Calculated properties

r²SCAN+U gives V2WO6 (space group #162) a volume of 10.3 Å³/atom. In the lab, V2WO6 (P42/mnm) shows a volume of 10.54 Å³/atom (diffraction). r2SCAN predicts that Ba6IrAu (space group R3) has a net moment of 0.00 μB/atom. r²SCAN+rVV10 gives PdAsSe (space group #60) a net moment of 0.00 μB/atom. r2SCAN gives the (010) surface of ZnSi3ON4 (space group Cc) a surface energy of 1.61 J/m2. r2SCAN gives 2H delafossite AuAlO2 a density of 9.55 g/cm³, an energy above competing phases of 15 meV/atom and a cohesive energy of 5.26 eV/atom. r2SCAN predicts that Cu2ZnSiTe2S2 (space group #5) has a shear modulus of 32 GPa and a Young's modulus of 83 GPa. r²SCANh gives KNa2AgAu2Se3 (space group #12) (remark: without LO-TO splitting) a top optical phonon of 244 cm-1. r2SCAN predicts that SrTa3O8 (space group #65) has a density of 8.18 g/cm³, an energy above competing phases of 79 meV/atom, a cohesive energy of 7.15 eV/atom and a states at Fermi level of 0.18 per eV per atom. rev-vdW-DF2 predicts that Ba4O3 (space group #166) has an energy of formation of -2.30 eV/atom. r²SCAN+rVV10 gives Gd2CoIrB4 (space group #11) a net moment of 0.00 μB/atom. Boltzmann equation in r²SCAN gives LaAlO3 (lanthanum aluminate) (space group #74) (temperature: 600) a mean lattice thermal conductivity in r2SCAN at 600 K of 5.8 W/(m K), a lattice thermal conductivity in its worst direction at 600 K by the Boltzmann equation in r2SCAN of 5.37 W/(m K), a ratio of the best direction's lattice thermal conductivity to the worst's at 600 K by the Boltzmann equation in r2SCAN of 1.12, a mean width of the phonons, as a share of their frequency, at 600 K by the Boltzmann equation in r2SCAN of 4.63 % and a share of the lattice thermal conductivity that is tunnelling between modes at 600 K by the Boltzmann equation in r2SCAN of 17.47 %. r2SCAN predicts that the (001) surface of MgSb2Se2S2 (space group Pnma) has an ionization energy of 5.94 eV.